According to r2SCAN+D3(BJ), a freestanding sheet of Sb2SeTe2 [R3m] (1 layer) (remark: doubtful) has a valence band maximum below the vacuum level of 5.04 eV.
According to HSE06, CdMnS2(11-20) [R3m] (6.1 Å film) (remark: not the ground state) has a valence band maximum below the vacuum level of 5.70 eV.
At the PBEsol level, ordered InP0.5As0.5(11-20) [R3m] (8.5 Å film) shows a valence band maximum below the vacuum level of 5.08 eV.
According to PBE, ordered Mg0.5Zn0.5O(10-10) [R-3m] (5.3 Å film) has a valence band maximum below the vacuum level of 4.85 eV.
At the PBEsol level, YSc2In2N5(010) [Immm] (7.0 Å film) shows a valence band maximum below the vacuum level of 3.99 eV.
At the revPBE level, KYS2(11-20) [R-3m] (8.1 Å film) shows a valence band maximum below the vacuum level of 4.58 eV.
At the revPBE level, the (10-10) surface of wurtzite InP [P63mc] (14.6 Å film) shows a valence band maximum below the vacuum level of 5.08 eV. In the lab, InP (F-43m) shows an ionisation energy of 5.7 eV (photoemission threshold).
According to PBE, the (10-10) surface of wurtzite ZnTe [P63mc] (11.1 Å film) has a valence band maximum below the vacuum level of 5.11 eV. In the lab, ZnTe (phase not stated) shows an ionisation energy of 5.76 eV (photothreshold).
At the PBE+D3(BJ) level, a freestanding sheet of 3R-MoS2 [R3m] (5 layers) (remark: doubtful) shows a valence band maximum below the vacuum level of 5.32 eV. When MoS2 (2H monolayer, P63/mmc) is measured, the ionisation energy is 6.02 eV (monolayer, UPS).
According to PBE+D3(BJ), a sheet of Janus PtSSe [P3m1] (1 layer) (remark: doubtful) has a valence band maximum below the vacuum level of 6.32 eV.
According to PBE, a sheet of ZrSe2 has a valence band maximum below the vacuum level of 5.63 eV.
At the PBEsol level, rock-salt ScN(001) (6.8 Å film) shows a valence band maximum below the vacuum level of 3.58 eV.
At the LDA level, the (11-20) surface of wurtzite GaP [P63mc] (5.7 Å film) shows a valence band maximum below the vacuum level of 5.86 eV. As measured, GaP (F-43m) has an ionisation energy of 5.86 eV.
At the HSE06@PBE level, As substituting for S in a sheet of InGaSSe (1 in 9) (remark: doubtful) shows a valence band maximum below the vacuum level of 6.18 eV.
At the r2SCAN level, a freestanding sheet of ordered GaTe0.25Se0.75 [P2/m] (1 layer) (remark: doubtful) shows a valence band maximum below the vacuum level of 5.66 eV.
At the PBE level, MgO(001) (6.3 Å film) shows a valence band maximum below the vacuum level of 5.04 eV. As measured, MgO (Fm-3m) has an ionisation energy of 6.7 eV (MIES).
At the r2SCAN level, zinc-blende MgSe(110) (10.5 Å film) shows a valence band maximum below the vacuum level of 6.39 eV.
At the PBE+rVV10L level, a freestanding sheet of Sn3SSe5 [R3] (1 layer) (remark: doubtful) shows a valence band maximum below the vacuum level of 6.10 eV.
At the r2SCAN level, YScInN3(11-20) [P3m1] (10.1 Å film) shows a valence band maximum below the vacuum level of 3.76 eV.
According to LDA, the (100) surface of Al5P4As [I-4] (17.6 Å film) has a valence band maximum below the vacuum level of 5.11 eV.
At the PBE level, ordered Si0.5Sn0.5(11-20) [R-3m] (8.5 Å film, hydrogen-capped) shows a valence band maximum below the vacuum level of 4.54 eV.
At the PBE level, tetragonal HfO2(100) (9.0 Å film) shows a valence band maximum below the vacuum level of 5.02 eV.
At the PBEsol level, WTiO4(100) [Imm2] (4.0 Å film) shows a valence band maximum below the vacuum level of 4.48 eV.
At the HSE06@PBE level, ordered CdS0.5Se0.5(11-20) [P3m1] (6.4 Å film) shows a valence band maximum below the vacuum level of 6.55 eV.